Computed values

| compound | symmetry | system | theory | volume [Å³ per atom] | measured |
|---|---|---|---|---|---|
| BeHg2S2Se | I-4m2, No. 119 | - | PBEsol | 22 | - |
| GeBiSbTe4 | R-3m, No. 166 | P = 4 GPa | LDA | 28 | - |
| CuFeB8 | C2/m, No. 12 | - | PBE | 8 | - |
| TaAlO4 | P-4m2, No. 115 | P = 3 GPa | PBEsol | 10 | TaAlO4 (C2/m) at ambient pressure: volume = 11.73 Å³/atom (diffraction) |
| Ti2TaZrSi4 | Pmmm, No. 47 | - | r²SCAN | 16 | - |
| PtFe7 | Cmmm, No. 65 | - | MACE-MPA-0 (machine-learned potential) | 13 | - |
| MgCdSSe | P3m1, No. 156 | - | PBE+D3(BJ) | 25 | - |
| TaC | P63mc, No. 186 | - | PBE | 14 | TaC (Fm-3m): volume = 11.04 Å³/atom (diffraction) |
| PbMgN2 | P3m1, No. 156 | P = 12 GPa | PET-OMAD-S (machine-learned potential) | 14 | - |
| ordered Zr0.5Ti0.5Si | Pmc21, No. 26 | -0.5% [001] uniaxial strain | PBEsol | 16 | - |
| SrLi4P2 | R-3m, No. 166 | - | PBE | 18 | - |
| WMoTe4 | P-6m2 | - | rev-vdW-DF2 | 25 | - |
| D023 Al3Zr | - | P = 2 GPa | r²SCAN | 17 | Al3Zr (I4/mmm) at ambient pressure: volume = 17.34 Å³/atom (diffraction) |
| BaSrMn2O6 | P-6m2 | spins ferromagnetic | PBE | 14 | - |
| Lu | P63/mmc | - | optB88-vdW | 28 | volume = 29.69 Å³/atom (diffraction) |
| SrTiO3 | P4mm | - | PBEsol | 12 | SrTiO3 (Pm-3m): volume = 11.85 Å³/atom (diffraction) |
| Sn2PtFe9 | Cmmm, No. 65 | +1.2% [100] uniaxial strain | PBEsol | 13 | - |
| PdCoFe | I4mm, No. 107 | - | PBEsol | 12 | - |
| Cs2ScTlCl6 | Fm-3m | +1.6% biaxial strain in the (001) plane | MACE-MPA-0 (machine-learned potential) | 36 | - |
| PdNi3 | Pmm2, No. 25 | - | PET-OMat-S (machine-learned potential) | 12 | - |
| CdO | P42/mnm | - | PET-OMat-S (machine-learned potential) | 18 | CdO (Fm-3m): volume = 12.94 Å³/atom (diffraction) |
| ordered Sn0.75Si0.25O2 | Pmmm, No. 47 | -1% isotropic strain within the (010) plane | PET-OMat-S (machine-learned potential) | 11 | - |
| purple plague (AuAl2) | Fm-3m | at 1.5 GPa | PBEsol | 18 | AuAl2 (Fm-3m) at ambient pressure: volume = 18.00 Å³/atom (diffraction) |
| CdTeMoO6 | P-421m, No. 113 | +1.2% isotropic strain within the (001) plane | PBE+D3(BJ) | 14 | unstrained CdTeMoO6 (P-421m): volume = 14.07 Å³/atom (293 K, diffraction) |
| ordered W0.75Mo0.25S2 | P-6m2, No. 187 | -1.5% isotropic strain within the (0001) plane | PET-MAD-S 1.6+D3(BJ) (machine-learned potential) | 17 | - |
| Cd4SSeTe2 | C2/m | - | MACE-MPA-0 (machine-learned potential) | 26 | - |
| Zr2BaPbO6 | P4/mmm, No. 123 | -1% [100] uniaxial strain | PBE | 15 | - |
| TeMoO6 | P4/mmm | at 7.5 GPa | PBEsol | 13 | - |
| rhombohedral LaGaO3 | R-3c | -1.5% biaxial strain in the (0001) plane | PET-OMAD-S (machine-learned potential) | 12 | unstrained LaGaO3 (R-3c): volume = 11.91 Å³/atom (diffraction) |
| SnMgO2 | P4mm, No. 99 | - | PBE+D3(BJ) | 17 | - |
| Sn2SiGe3 | Cm, No. 8 | - | r²SCAN | 26 | - |
| rock-salt LiH | - | - | PBE | 8 | volume = 8.45 Å³/atom (diffraction) |